{"formula": "cubic potassium tetrahydridozincate", "sg": "F-43m", "xc": "r2SCAN+rVV10", "average volume per atom [Å³/atom]": 15.2}
{"formula": "hexagonal Hg2Na", "sg": "P6/mmm", "xc": "PBEsol", "average volume per atom [Å³/atom]": 23.4, "experimental value": "volume 23.58 Å³/atom (diffraction)"}
{"formula": "trigonal Cu11Mg4Ba3", "sg": "P-3m1", "xc": "r²SCAN", "average volume per atom [Å³/atom]": 23.5}
{"formula": "cubic PdLi2Te", "sg": "Fm-3m", "xc": "r²SCAN", "average volume per atom [Å³/atom]": 16.5}
{"formula": "tetragonal Cu2NaS2", "sg": "I4/mmm", "xc": "r²SCAN", "average volume per atom [Å³/atom]": 17.4}
{"formula": "Zn6Ge3Se5S7", "sg": "P1", "xc": "r²SCAN", "average volume per atom [Å³/atom]": 22.2}
{"formula": "marcasite iron ditelluride", "sg": "Pnnm", "xc": "r2SCAN+rVV10", "average volume per atom [Å³/atom]": 20.9, "experimental value": "volume 21.44 Å³/atom (diffraction)"}
{"formula": "SrIrB", "sg": "Cmce", "xc": "r²SCAN", "average volume per atom [Å³/atom]": 19.7}
{"formula": "hexagonal ZnTl6S4", "sg": "P63mc", "xc": "r2SCAN+rVV10", "average volume per atom [Å³/atom]": 27.9}
{"formula": "monoclinic GaHg2AgTe4", "sg": "Cm", "xc": "HSE06+D3", "average volume per atom [Å³/atom]": 31.4}
{"formula": "CdSb2Se4", "sg": "R-3m", "xc": "r2SCAN+rVV10", "average volume per atom [Å³/atom]": 26.0}
{"formula": "orthorhombic LaCaBa2Sb3", "sg": "Pnma", "xc": "r2SCAN+rVV10", "average volume per atom [Å³/atom]": 38.6}
{"formula": "Li3PdTl2", "sg": "P4/mmm", "xc": "r²SCAN", "average volume per atom [Å³/atom]": 17.8}
{"formula": "LaLuCCl2", "sg": "P3m1", "xc": "r2SCAN+D4", "average volume per atom [Å³/atom]": 23.2}
{"formula": "trigonal Tl3BH4Br2", "sg": "P3m1", "xc": "r²SCAN", "average volume per atom [Å³/atom]": 22.7}
{"formula": "tetragonal Rh2SrB2", "sg": "I4/mmm", "xc": "PBE", "average volume per atom [Å³/atom]": 16.2, "experimental value": "Rh2SrB2 (Fddd): volume 15.02 Å³/atom (diffraction)"}
{"formula": "trigonal MoTaSe3Br", "sg": "P3m1", "xc": "r2SCAN+D4", "average volume per atom [Å³/atom]": 23.4}
{"formula": "orthorhombic Cu2LiRbCl4", "sg": "I222", "xc": "r2SCAN+rVV10", "average volume per atom [Å³/atom]": 24.2}
{"formula": "Pd2PtTe4", "sg": "R-3m", "xc": "vdW-DF-cx", "average volume per atom [Å³/atom]": 23.1}
{"formula": "rhombohedral Ir2Y2LiI2", "sg": "R-3m", "xc": "r2SCAN+rVV10", "average volume per atom [Å³/atom]": 26.6}
{"formula": "InMoS2", "sg": "P-6m2", "xc": "vdW-DF3-opt2", "average volume per atom [Å³/atom]": 20.2}
{"formula": "rhombohedral FeTlLi2F6", "sg": "R-3", "xc": "r2SCAN+U", "average volume per atom [Å³/atom]": 13.5}
{"formula": "trigonal RbGeSiH", "sg": "P3m1", "xc": "r²SCAN", "average volume per atom [Å³/atom]": 22.0}
{"formula": "rhombohedral Ti2CO2", "sg": "R-3m", "xc": "vdW-DF3-opt2", "average volume per atom [Å³/atom]": 11.1}
{"formula": "tetragonal AuAgBaSb2", "sg": "P4/nmm", "xc": "r²SCAN", "average volume per atom [Å³/atom]": 27.1}
{"formula": "Rb2Ga2As2O7", "sg": "P-3m1", "xc": "HSE06", "average volume per atom [Å³/atom]": 18.5}
{"formula": "triclinic SnS8F2", "sg": "P1", "xc": "r²SCAN", "average volume per atom [Å³/atom]": 25.1}
{"formula": "rhombohedral ordered Cs0.5Rb0.5N3", "sg": "R-3m", "xc": "r²SCAN", "average volume per atom [Å³/atom]": 20.0}
{"formula": "trigonal Mg2AgTlTe3", "sg": "P3m1", "xc": "r²SCAN", "average volume per atom [Å³/atom]": 32.2}
{"formula": "MgPd2Sb", "sg": "Fm-3m", "xc": "r²SCAN", "average volume per atom [Å³/atom]": 17.1}
{"formula": "triclinic BeLiBO3", "sg": "P-1", "xc": "r²SCAN", "average volume per atom [Å³/atom]": 8.4, "experimental value": "volume 8.54 Å³/atom (293 K, diffraction)"}
{"formula": "monoclinic NaAsS2", "sg": "Pm", "xc": "r2SCAN+rVV10", "average volume per atom [Å³/atom]": 22.0, "experimental value": "NaAsS2 (P21/c): volume 23.00 Å³/atom (diffraction)"}